Compound  Space group  System  Theory  Remark  Result  experiment
Al5AsSb4  Imm2  at 2 GPa  r²SCAN  -  wavenumber of the lowest-lying optical phonon at the Brillouin zone centre (negative if imaginary) 57.80 cm-1; direction-averaged lattice contribution to the thermal conductivity at room temperature 35.95 W/m-K; orientation-averaged phonon thermal conductivity at room temperature for isotopically pure material 36.67 W/m-K  -
monoclinic CdCu2SSe3Sn  Cm  -  HSE06  -  computed energy gap 0.8 eV  -
tetragonal AgHf2Zr  P4/mmm  -  PET-MAD-S 1.6 (machine-learned potential)  without LO-TO splitting  top zone-centre optical mode 164 cm-1  -
tetragonal HgK2Te2  I4/mmm  -  r²SCAN  -  formation enthalpy -0.9 eV per atom  -
orthorhombic KLaO6Ti2  Imm2  -  PBEsol  doubtful  direction-averaged hole mass mh (harmonic mean) 1.882 mₑ  -
orthorhombic Lu3O4S3Sc  Amm2  -  r²SCAN  -  ε(0) 21  -
tetragonal AlCuPd2  I4/mmm  -  GAM  -  wavenumber of the lowest-lying optical phonon at the Brillouin zone centre (negative if imaginary) 141.1 cm-1  -
hexagonal AuC2Hf4Si  P-6m2  -  PBEsol  -  electrical resistivity at 300 K 34 μΩ-cm  -
trigonal HfI6Ru  P-31m  -0.75% equibiaxial strain in (0001)  LDA  -  strain energy 0.345 meV/atom; mean biaxial stress (tension positive) -0.239 GPa  -
BaCaMg6La4  I4/mmm  -  HSE06  -  bulk modulus K 28 GPa  -
rhombohedral Ga5P4Sb  R3m  at 1.5 GPa  HISS+SOC  -  computed energy gap 0.7 eV  -
MgIn2GeN4  I-42m  -1.5% biaxial strain in the (100) plane  RS-DDH  -  computed energy gap 2.1 eV  -
tetragonal Cu4Li2Pt  I4/mmm  cell parameters taken from PtAu2Cu4  r²SCAN  -  mean distance to the closest neighbouring atom 2.628 angstrom; mean distance d_avg of the 10 nearest atoms from the Li site 2.648 angstrom  -
PdAuAgIn  I-4m2  -2.4% biaxial strain in the (100) plane  r²SCAN  without LO-TO splitting  top zone-centre optical mode 169 cm-1  -
Cd4SSeTe2  R3m  +1% biaxial strain in the (0001) plane, other dimensions held  PBEsol  doubtful: the gap is so narrow that the bands may be crossed or inverted  computed energy gap 0.1 eV  -
hexagonal diamond Sn  -  -1% equibiaxial strain in (0001)  HSE06  -  volume per atom 35 Å³/atom  unstrained Sn (I41/amd): volume 27.06 Å³/atom (298 K, diffraction)